First-principles data

Compound, Space group, System, Method, Remark, Result, measured
PdIr3GeSi, Pmma, -, GGA-PBE, -, first-shell Ge bond distance (max.) 2.819 Å, -
Nb1 O4 Tl1, Cmmm, -, MACE-MPA-0 (machine-learned potential), without LO-TO splitting, top zone-centre optical mode 689 1/cm, -
Bi3SbTe6, R3m, -1.6% biaxial strain in the (0001) plane, PBE+D3(BJ), -, strain perpendicular to the (0001) plane 1.729 %, -
Mn2 Mo1 O7 Sn1, Cm, -1% biaxial strain parallel to (001), DFT-LDA, -, volume per atom 13.2 Å³/atom, -
Cs2PNO6, Pm, +2% biaxial strain in the (100) plane, WC, -, electron effective mass m* 1.06 m0, -
ordered MgSn₀.₅Si₀.₅N₂, I4̄, -2% biaxial strain parallel to (001), HSE06@PBE, -, computed minimum direct energy gap 3.708 eV, -
Ga5 N6 Sc1, P3m1, -, PET-MAD-S 1.6 (machine-learned potential), -, volume per atom 11.9 Å³/atom, -
ordered In₀.₂Al₀.₈N, R3̄m, -2.25% biaxial strain parallel to (0001), GGA-PBEsol, -, strain perpendicular to the (0001) plane 0.599 %, -
N3 Nb1 Ta2, P6̄, +2% biaxial strain parallel to (101̄0), GGA-PBE, -, computed Eg 0.00 eV, -
C4 Si1 Ti3, P4̄3m, -, PET-OMat-S (machine-learned potential), without LO-TO splitting, top zone-centre optical mode 682 1/cm, -
Al1 Au1 Cu2, Fm3̄m, P = 2.5 GPa, r²SCAN, -, electronic DOS in a window of about ±0.2 eV centered on the Fermi energy 0.244 states/eV per atom; Fermi-surface average of vF 13.12 10⁵ m/s, -
α-Ga2O3, R-3c, "+2.4% biaxial strain in the (0001) plane, other dimensions held", GGA-PBEsol, -, static relative permittivity 17.8, "Ga2O3 (alpha, corundum, R-3c): static permittivity 18.01 (film, along c, 300 K, infrared ellipsometry with LST relation)"
ordered Cd₀.₇₅Zn₀.₂₅S, P4̄3m, -, PET-MAD-S 1.6 (machine-learned potential), -, volume per atom 23.8 Å³/atom, -
Bi1 Cr1 Pb1 Se6 Sr1, F4̄3m, using the BaSrCrBiSe₆ cell parameters, GGA-PBE, -, average nearest-neighbor distance 2.748 Å; ⟨d⟩ from the Pb site to its 12 NNs 3.727 Å, -
ordered AlP₀.₈₇₅As₀.₁₂₅, Pmm2, "ε_[010] = -1%, uniaxial", PBE0@PBE, -, computed minimum direct energy gap 2.893 eV, -
ordered Hg₀.₅Cd₀.₅Se₀.₂₅Te₀.₇₅, Pmmm, using the Pb₂Cd₂SeTe₃ cell parameters, r²SCAN, -, average nearest-neighbor distance 3.059 Å; ⟨d⟩ from the Hg site to its 6 NNs 3.115 Å, -